DFT results

Within PET-OMat-S (machine-learned potential), a sheet of Zr2Ti2Te7Se is found to have a formation enthalpy of -0.84 eV per atom.
Within GGA-PBEsol, CuFeSe$_2$ in P3m1 (remark: doubtful: it includes the strain energy of another functional's geometry) is found to have a formation enthalpy of -0.03 eV per atom.
A two-dimensional structure of SnBiSbTe$_4$ in R3m (1L nanosheet) was studied in optB88-vdW, where its formation enthalpy equals -0.17 eV per atom.
K$_4$ZnAsP in R3m was studied in PBEsol+D3(BJ), where its formation enthalpy equals -0.40 eV per atom.
ordered W$_{0.75}$Mo$_{0.25}$Si$_2$ in Cmmm was studied in r²SCAN, where its formation enthalpy equals -0.34 eV per atom.
Within MACE-MPA-0 (machine-learned potential), Cs4BaNa7 in P-3m1 is found to have a formation enthalpy of 0.04 eV per atom.
NiSi$_2$P$_3$ in Imm2 was studied in PET-OMat-S (machine-learned potential), where its formation enthalpy equals -0.28 eV per atom.
Ca2Br3Cl in Pm was studied in MS2 (remark: doubtful: it includes the strain energy of another functional's geometry), where its formation enthalpy equals -2.32 eV per atom.
ordered Hf$_{2.5}$Zr$_{0.5}$N$_4$ in R$\bar{3}$m was studied in PET-OMat-S (machine-learned potential), where its formation enthalpy equals -1.70 eV per atom.
LiSi$_2$N$_3$ in Cmc2$_1$ was studied in LDA, where its formation enthalpy equals -1.49 eV per atom.
ZrPdSn in F-43m was studied in GGA-PBEsol, where its formation enthalpy equals -0.84 eV per atom.
ordered Ti$_{0.5}$Zr$_{0.5}$O$_2$ in I4$_1$/a was studied in GGA-PBEsol, where its formation enthalpy equals -3.35 eV per atom. Experiment gives ZrTiO4 (alloy, Pbcn) a formation enthalpy of -2024 kJ/mol (298 K, oxide-melt solution calorimetry).
Within r²SCAN, spinel ZnRh$_2$O$_4$ (remark: doubtful: it includes the strain energy of another functional's geometry) is found to have a formation enthalpy of -1.17 eV per atom.
Mo$_2$WSe$_3$Te$_3$ in Cm was studied in MS2 (remark: doubtful: it includes the strain energy of another functional's geometry), where its formation enthalpy equals -0.43 eV per atom.
ordered SnS$_{1.5}$Se$_{0.5}$ in R$\bar{3}$m was studied in SCAN (remark: doubtful: it includes the strain energy of another functional's geometry), where its formation enthalpy equals -0.42 eV per atom.
Ba$_4$H$_3$FCl$_4$ in I$\bar{4}$2m was studied in GGA-PBE, where its formation enthalpy equals -2.03 eV per atom.
Within r²SCAN, Ni$_3$Au$_2$Ag$_3$Sn$_4$ in P2/m (remark: doubtful: it includes the strain energy of another functional's geometry) is found to have a formation enthalpy of 0.02 eV per atom.
Within PET-OMat-S (machine-learned potential), In$_5$GaAl$_2$As$_8$ in Pm is found to have a formation enthalpy of -0.29 eV per atom.
Within GGA-PBE, Ru4Rh2CoNiAl8 in Cmmm (remark: doubtful: it includes the strain energy of another functional's geometry) is found to have a formation enthalpy of -0.75 eV per atom.
Ga5AlN6 in P31m was studied in MACE-MPA-0 (machine-learned potential), where its formation enthalpy equals -0.69 eV per atom.
M'-YTaO4 in P2/c was studied in GGA-PBE (remark: doubtful: it includes the strain energy of another functional's geometry), where its formation enthalpy equals -3.32 eV per atom. Experiment gives YTaO4 (P2/c) a formation enthalpy of -2067 kJ/mol (M' monoclinic, powder, 298 K, oxide melt solution calorimetry with literature oxide enthalpies).
Within LDA, a two-dimensional structure of HfTaSe$_2$Te$_2$ in Pm (1L nanosheet) (remark: doubtful: it includes the strain energy of another functional's geometry) is found to have a formation enthalpy of -0.73 eV per atom.
Within GGA-PBEsol, ordered Ga$_{0.2}$Al$_{0.8}$ in C2/m is found to have a formation enthalpy of 0.01 eV per atom.
Within WC, HfNi$_2$Si$_2$ in I4/mmm (remark: doubtful: it includes the strain energy of another functional's geometry) is found to have a formation enthalpy of -0.80 eV per atom.